First-principles data

formula; symmetry; case; measured; theory; remark; result
Mg3Dy; Fm-3m, no. 225; -; volume = 24.27 Å³/atom (diffraction); DFT (r2SCAN); -; volume 24.2 Å³ per atom
Ti6Ba2O13; C2/m, no. 12; (201) face; -; DFT (r2SCAN); -; surface energy 1.00 J/m²
Ga2CoSe4; P-3m1, no. 164; -; -; r2SCAN+rVV10; the magnetic order is undecided; net magnetic moment 0.14 μB per atom
ZnGeAsP; I212121, no. 24; -; -; r2SCAN+rVV10; -; "density 4.83 g/cm³; energy above competing phases 6 meV/atom; cohesive energy 3.33 eV/atom"
Sr5Ge3; I4/mcm, no. 140; -; -; r2SCAN+rVV10; -; net magnetic moment 0.00 μB per atom
ZnMg3N; Pm-3m, no. 221; -; -; DFT (r2SCAN); -; bulk modulus 79 GPa
InAsO3; Pnma, no. 62; (001) face; -; DFT (r2SCAN); -; surface energy 0.32 J/m²
SnZn2SiP4; I-4, no. 82; Li at an interstitial site (Li_i); -; a hydrogen-like model (on r2SCAN's band mass); a hydrogen-like estimate; "defect's donor level, below the conduction-band bottom 0.04 eV; defect's deepest level, from the nearer band edge 0.04 eV"
alpha-SnSe; Pnma; (100) surface; ionisation energy = 4.92 eV (orthorhombic (GeS-type, Pnma), (100) face, XPS secondary cut-off); r2SCAN+rVV10; -; ionization potential 4.69 eV
antiperovskite RhMn3N; -; (310) face; -; DFT (r2SCAN); -; work function 3.91 eV
In2CaO4; Fd-3m, no. 227; -; -; r2SCAN+rVV10; -; formation energy -2.30 eV per atom
Ti3Te2; I4/mmm, no. 139; -; -; optB86b-vdW; -; net magnetic moment 0.00 μB per atom
RhPrBr; P-3m1, no. 164; -; -; r2SCAN+D4; -; volume 28.3 Å³ per atom
Hf7HgBaO16; R3, no. 146; -; -; r2SCAN0; -; "computed least direct gap 4.79 eV; density 9.80 g/cm³; energy above competing phases 64 meV/atom"
MgGa2SiN4; I-42m; -; -; r2SCAN+rVV10; -; volume 10.9 Å³ per atom
CuBaTe2; P21/c, no. 14; (110) face; -; DFT (r2SCAN); -; surface energy 0.28 J/m²
Co6CrV; P-6m2, no. 187; -; -; DFT (r2SCAN); -; bulk modulus 179 GPa
Ru2NbY; P4/mmm, no. 123; -; -; DFT (r2SCAN); -; volume 17.6 Å³ per atom
Sn4Au2Pt; C2/m, no. 12; -; -; r2SCAN+rVV10; -; "shear modulus 33 GPa; Young's modulus 89 GPa"
Sc3S2; R-3m, no. 166; -; -; DFT (r2SCAN); -; bulk modulus 88 GPa
SrCaYBiO6; P21; -; -; DFT (r2SCAN); -; volume 14.3 Å³ per atom
BaMg7Zn4O12; P3m1; (01-11) surface; -; DFT (r2SCAN); -; surface energy 0.43 J/m²
Cu2HgSiTe3Se; Cm; -; -; DFT (r2SCAN); -; net magnetic moment 0.00 μB per atom
BeHg2Te3; Cc, no. 9; carriers: holes; -; HSE06 with spin-orbit coupling where it matters, averaged at 300 K, over all directions; -; mean hole mass in HSE06 0.43 mₑ
Tc3Th5; P63/mcm, no. 193; (11-22) face; -; r2SCAN+rVV10; -; work function 3.24 eV
cubic ZrMgF6; -; -; -; r2SCAN+U, scaled to measurement; -; energy of Mn²⁺'s emission from r2SCAN+U 2.09 eV
AlGa2Fe6; C2/m, no. 12; (010) face, slab: large; -; DFT (r2SCAN); -; "adsorption energy of O by r2SCAN -0.45 eV; adsorption energy of OH by r2SCAN -0.51 eV; adsorption energy of O less that of OH by r2SCAN 0.06 eV"
InRbSb; P-3m1, no. 164; -; -; r2SCAN+rVV10; -; volume 44.8 Å³ per atom
NbSn8Ga15O32; P1, no. 1; (10-1) face; -; DFT (r2SCAN); -; surface energy 0.71 J/m²
AuSn3; I-42m; -; -; r2SCAN+rVV10; -; "elongation of the equilibrium shape 1; flatness of the equilibrium shape 1.06; share of the equilibrium shape on its main form of face 34 %; mean surface energy of the equilibrium shape 0.606 J/m²; formation energy of a 5 nm particle 0.130 eV per atom; sphericity of the equilibrium shape 0.97"
CuBSeS; I212121, no. 24; -; -; DFT (r2SCAN); -; net magnetic moment 0.00 μB per atom
Ta2HfC3; Immm, no. 71; -; -; r2SCAN+rVV10; 100% if the elements aren't told apart; share of the equilibrium shape on its main form of face 67 %